Calculated properties

## SrZn2N2 in P2/m, (110) surface, 7.6 Å film
PBEsol results
calculated band gap: 0.0 eV
measured: bulk SrZn2N2 (P-3m1): band gap 1.6 eV (powder)

## MgSiO3 in R3c, (11-20) surface, 9.8 Å film
HSE06@PBE results
calculated band gap: 5.2 eV
measured: bulk MgSiO3 (enstatite, Pbca): band gap 8.8 eV (300 K, normal-incidence specular reflectance)

## ordered Ge1.5Sn0.5SiN4 in Pm
optB86b-vdW results
calculated band gap: 2.2 eV

## BN in Fmm2, sheet, 3 layers
non-SCC DFTB+LJ (tight binding) results
calculated band gap: 3.8 eV
measured: BN (hexagonal, trilayer, P63/mmc): band gap 6.2 eV (few layers, doped, 3 layers, 4.7 K, scanning tunnelling spectroscopy)

## ordered Ge0.5Si0.5O2 in Pmn21, (100) face, 7.0 Å film
HSE06@PBE results
calculated band gap: 2.8 eV

## O2Si in P21, (100) face, 13.0 Å film
r2SCAN results
calculated band gap: 2.6 eV
measured: bulk O2Si (amorphous, fused silica): band gap 9.0 eV (298 K)

## zirconium ruthenium tungsten silicide (Zr3RuW2Si3), (010) film, about 12 Å thick ({10-10} on the underlying hexagonal axes), with Ti for the outermost Si
PBE results
calculated band gap: 0.0 eV

## spinel Na2O4W
PBEsol results
calculated band gap: 4.8 eV

## ordered Ga0.5Al0.5N in R3m, (11-20) face, 4.7 Å film
PBEsol results
calculated band gap: 1.4 eV

## ordered WS1.5Se0.5 in C2/m
PBE0@PBE results
calculated band gap: 1.9 eV

## lithium silver rhenium iodide (LiAgReI6) in R3, sheet, 1 layer
LDA results
calculated band gap: 0.2 eV

## ordered In0.5Al0.5As0.5Sb0.5 in R3m
SCAN results
remark: doubtful: the gap is so narrow that the bands may be crossed or inverted
calculated band gap: 0.1 eV

## ordered Cd0.5Hg0.5S in Pmn21, (100) face, 12.7 Å film
r2SCAN results
calculated band gap: 1.4 eV

## zinc tin oxide (ZnSnO3) in C2/m
HSE06@PBE results
calculated band gap: 2.3 eV
measured: ZnSnO3 (R-3): optical gap 3.7 eV (at an unstated temperature, by optical absorption)

## ordered In0.5Ga0.5Se0.5S0.5, sheet
HSE06 results
calculated band gap: 2.8 eV

## YSc2N3, (110) film, about 9 Å thick ({100} on the underlying cubic axes)
r²SCAN+D3(BJ)-ATM results
calculated band gap: 0.4 eV

## tungsten sulfide (WS2) in P63/mmc
HSE06@PBE results
calculated band gap: 1.3 eV
measured: band gap 1.3 eV (2H, indirect)

## indium gallium aluminum phosphide (InGaAlP3) in C2221
HSE06@PBE results
calculated band gap: 2.2 eV

## anti-CdCl2-type Cs2O, (11-20) face, 6.2 Å film
HSEsol results
calculated band gap: 1.7 eV
measured: Cs2O (R-3m): band gap 2.1 eV (n-type, approximate)

## HfZrN2 in C2/m, (010) surface, 6.5 Å film
r2SCAN results
calculated band gap: 0.0 eV

## CPbSiTe in R3m, sheet, 1 layer
HSE06@PBE results
calculated band gap: 1.2 eV

## ordered CdSe0.5Te0.5 in R3m
r2SCAN results
calculated band gap: 0.6 eV

## GeHfO8SiSn in Imm2
PBE results
calculated band gap: 1.9 eV

## YAgTi2O6 in Pmn21
HSE06 results
calculated band gap: 2.8 eV